How well do first-principles methods describe C16H15N3O6 (P1)?

Volume
- calculated, r2SCAN+rVV10: 8.6 Å³/atom
- measured: 9.05 Å³/atom (193 K, diffraction)